Calculated properties

We ran PBEsol on a (100) slab of monoclinic tungsten diarsenide (WAs2) in No. 12 (slab thickness = 8.0 Å) (remark: doubtful: it includes the strain energy of another functional's geometry) and found that its surface energy is 1.4 J/m2. When Sn substituting for V (4-fold site) in V3C2F in P-4m2 (8.33% Sn) is calculated with PBE, the density of states within about 0.4 eV of the Fermi level is 0.780 states/eV per atom, the spin polarisation near the Fermi level is 14.82 %, the net spin moment of the cell is 4.969 μB and the largest spin moment on one atom is 0.683 μB. When Mg3Cd5Zn2S6Se4 in P1 is calculated with PBEsol, the volume is 24 Å³/atom. We ran PBE+D3 on a hexagonal Cs3HBr2(11-20) slab in No. 187 (slab thickness = 4.9 Å) (remark: doubtful) and found that its calculated smallest direct gap is 3.419 eV. When a neutral O monovacancy (VO) (site 2 of 4) in tetragonal NaLiI6O16 in No. 81 (24-atom supercell, referenced to the pure elements) is calculated with PW91 (remark: doubtful: it includes the strain energy of another functional's geometry), the formation energy is 0.8 eV. We ran mBJ on a Bi-for-Se substitution (BiSe) in trigonal MgCd2SeTe2 in No. 156 (site fraction 1/4) and found that its net spin moment of the cell is 1 μB and its largest spin moment on one atom is 0.494 μB. When monoclinic LiAg3Br4 in No. 12 is calculated with PBE, the mean electron effective mass is 0.23 m_e. When an In-for-Ca substitution (InCa) in rhombohedral Li4CaCdGe2 in No. 166 (site fraction 1/4) is calculated with PBE, the substitution energy is 0.5 eV. We ran PBEsol on the (100) surface of PbSnSTe in Pmmn (8.7 Å film) and found that its surface energy is 0.3 J/m2. We ran PBEsol on trigonal In4B4N4AsP3 in No. 156 and found that its energy of mixing from InBNP and InBNAs in the P3m1 structure is -0.051 meV/atom. When orthorhombic Cu3VSe2S2 in No. 35 is calculated with LDA, the volume is 19 Å³/atom. When V5S4 in I4/m is calculated with PET-OMat-S (machine-learned potential), the volume is 14 Å³/atom. In experiments on V5S4 (I4/m), the volume is 14.47 Å³/atom (diffraction).